{"formula": "Mg5Pd2", "sg": "#194", "xc": "r²SCAN", "formation energy from the elements [eV/atom]": -0.5, "measured": "formation enthalpy = -328 kJ/mol (Mg5Pd2 intermetallic, 298 K, solution calorimetry in liquid Al)"}
{"formula": "C8N2F4", "sg": "#19", "xc": "r²SCAN+rVV10", "formation energy from the elements [eV/atom]": -0.3}
{"formula": "Ba2PtZn", "sg": "#160", "xc": "r²SCAN", "formation energy from the elements [eV/atom]": -0.6}
{"formula": "La2Zr2O5S2", "sg": "#139", "xc": "r²SCAN", "formation energy from the elements [eV/atom]": -3.4}
{"formula": "ZnBeS2", "sg": "#122", "xc": "HSE06", "formation energy from the elements [eV/atom]": -1.1}
{"formula": "Tc3Co", "sg": "#194", "xc": "r²SCAN", "formation energy from the elements [eV/atom]": 0.0}
{"formula": "YIrAl", "sg": "#62", "xc": "r²SCAN", "formation energy from the elements [eV/atom]": -1.0}
{"formula": "Ag2GaBS4", "sg": "#82", "xc": "r²SCAN", "formation energy from the elements [eV/atom]": -0.5}
{"formula": "BiAuO2", "sg": "#15", "xc": "r²SCAN", "formation energy from the elements [eV/atom]": -0.7}
{"formula": "ScHfN2", "sg": "#141", "xc": "r²SCAN", "formation energy from the elements [eV/atom]": -2.1}
{"formula": "Pr2Ni3Ge5", "sg": "#72", "xc": "r²SCAN", "formation energy from the elements [eV/atom]": -0.7}
{"formula": "KAlTe2", "sg": "I4/mcm", "xc": "HSE06", "formation energy from the elements [eV/atom]": -0.9}
{"formula": "FeSi-type RuSi", "sg": "P213", "xc": "r²SCAN0", "formation energy from the elements [eV/atom]": -1.0, "measured": "RuSi (phase not stated): formation enthalpy = -67 kJ/mol (298 K)"}
{"formula": "MgAl2GeN4", "sg": "#121", "xc": "r²SCAN", "formation energy from the elements [eV/atom]": -1.1}
{"formula": "AuCu3-type YbSn3", "xc": "r²SCAN", "formation energy from the elements [eV/atom]": -0.4, "measured": "formation enthalpy = -42.1 kcal/mol (AuCu3 type)"}
{"formula": "GeSb3Se6", "sg": "#146", "xc": "rev-vdW-DF2", "formation energy from the elements [eV/atom]": -0.1}
{"formula": "Mn2CoGa", "sg": "#44", "xc": "r²SCAN", "formation energy from the elements [eV/atom]": -0.2}
{"formula": "HgP", "sg": "R-3m", "xc": "r²SCAN+rVV10", "formation energy from the elements [eV/atom]": 0.0}
{"formula": "Mo5Ge3", "sg": "#140", "xc": "PBEsol", "formation energy from the elements [eV/atom]": -0.2}
{"formula": "Ag2FeI4", "sg": "#121", "xc": "r²SCANh", "formation energy from the elements [eV/atom]": -0.4}
{"formula": "Ba6Rh2Ag", "sg": "#162", "xc": "r²SCAN", "formation energy from the elements [eV/atom]": -0.2}
{"formula": "Sc5Rh", "sg": "C2/m", "xc": "r²SCAN", "formation energy from the elements [eV/atom]": -0.3}
{"formula": "CuBS2", "sg": "#122", "xc": "r²SCAN", "formation energy from the elements [eV/atom]": -0.4}
{"formula": "SnGe2O6", "sg": "#60", "xc": "r²SCAN", "formation energy from the elements [eV/atom]": -1.8}
{"formula": "HfB", "sg": "#63", "xc": "r²SCAN", "formation energy from the elements [eV/atom]": -0.8, "measured": "HfB (phase not stated): formation enthalpy = -47 kcal/mol (298 K)"}
{"formula": "HfTi4N4", "sg": "#87", "xc": "r²SCAN", "formation energy from the elements [eV/atom]": -1.8}
{"formula": "BaS2", "sg": "C2/c", "xc": "r²SCAN+rVV10", "formation energy from the elements [eV/atom]": -1.7}
{"formula": "RbOH·H2O", "sg": "#36", "xc": "optB86b-vdW", "formation energy from the elements [eV/atom]": -1.3, "measured": "RbOH(H2O) (phase not stated): formation enthalpy = -178.98 kcal/mol (single crystal, 298 K)"}
{"formula": "half-Heusler ScPtSb", "xc": "HSE06", "formation energy from the elements [eV/atom]": -1.4}
{"formula": "InAlN2", "sg": "Pmc21", "xc": "r²SCAN+rVV10", "formation energy from the elements [eV/atom]": -0.9}
{"formula": "SrCaPb", "sg": "Pnma", "xc": "optB86b-vdW", "formation energy from the elements [eV/atom]": -0.6}
{"formula": "Mo5Se4", "sg": "#87", "case": "without spin polarization", "xc": "r²SCAN", "formation energy from the elements [eV/atom]": -0.3}